Calculated properties

Q: What does mBJ give for CsYTe$_3$O$_8$ in R$\bar{3}$ (r²SCAN-relaxed geometry)?
A: The theoretical VBM–CBM gap is 4.32 eV.

Task: estimate the LAK result for rock-salt YS.
Answer: elastic stiffness c33 228 GPa, elastic stiffness c44 25.0 GPa and elastic stiffness c66 25.0 GPa
In the lab, YS (Fm-3m) shows a C44 of 30 GPa.

Q: What does RPBE give for K$_2$B$_4$O$_7$ in P$\bar{1}$?
A: The cell volume per atom is 13.1 Å3/atom.
When it is measured, the volume is 11.92 Å³/atom (diffraction).

Task: estimate the PBE result for CrB-type ScSi.
Answer: lattice constant a 3.994 Å, lattice parameter b 9.909 Å and c 3.668 Å
In experiments on it, a = 3.988, b = 9.882, c = 3.659 Å (powder, experimental cell quoted from ICSD 42946, on the paper's own axes).

Task: estimate the r2SCAN+rVV10 result for EuGa$_2$Se$_4$ in Fddd.
Answer: cell volume per atom 25.9 Å3/atom
Experiment gives it a volume of 26.18 Å³/atom (diffraction).

Q: What does revPBE give for BaZnOS in Cmcm?
A: The cell volume per atom is 20.6 Å3/atom.
Experiment gives BaZnOS (Cmcm) a volume of 19.47 Å³/atom (240 K, diffraction).

Q: What does revPBE+D3 give for CaBi$_2$ in Cmcm?
A: The lattice constant a is 4.674 Å, the lattice parameter b is 16.604 Å and the c is 4.512 Å.
Experiment gives CaBi2 (Cmcm) a = 4.721, c = 4.619 Å (ZrSi2-type orthorhombic, 273 K, Cmcm setting, powder X-ray diffraction, on the paper's own axes).

Q: What does vdW-DF2 give for AlB2-type CrB2 in P6/mmm (remark: in its own antiferromagnetic order)?
A: The magnetization M is 0.00 Bohr magnetons per atom.

Task: estimate the optB88-vdW result for CsGdCdSe3 in Cmcm.
Answer: spin contribution to the Gd magnetic moment 6.88 Bohr magnetons

Task: estimate the r2SCAN result for diopside (CaMgSi$_2$O$_6$) (at the r2SCAN+D4 geometry).
Answer: high-frequency relative permittivity 2.86

Q: What does optB86b-vdW give for CeRhAs in Pnma?
A: The cell volume per atom is 19.8 Å3/atom.
Measurements on CeRhAs (Pnma) find a volume of 19.92 Å³/atom (diffraction).

Q: What does LDA give for BaV$_6$O$_{11}$ in P6$_3$/mmc?
A: The lattice constant a is 5.637 Å and the c is 13.065 Å.

Task: estimate the PBE result for beta-SrCN$_2$.
Answer: enthalpy of formation -0.85 eV per atom
Experimentally, SrCN2 (phase not stated) has a formation enthalpy of -72.5 kcal/mol (298 K).

Task: estimate the optB86b-vdW result for Rh in Fm-3m.
Answer: longitudinal acoustic velocity (v$_L$) 6.31 km s⁻¹, transverse sound velocity 3.61 km s⁻¹ and Debye temperature 496 K
Measurements on it find a longitudinal speed of sound of 6.194 km/s (298 K), a transverse speed of sound of 3470 m/s and a Debye temperature of 480 K (compiled low-temperature limit).

Q: What does PBEsol give for chalcopyrite ZnSiAs$_2$?
A: The lattice constant a is 5.586 Å and the c is 10.912 Å.
When ZnSiAs2 (I-42d) is measured, a = 5.61, c = 10.88 Å.

Q: What does PBE0 give for double perovskite Sr$_2$YNbO$_6$?
A: The theoretical VBM–CBM gap is 5.70 eV.
Experimentally, Sr2YNbO6 (P21/c) has a band gap of 3.9 eV (powder, diffuse reflectance).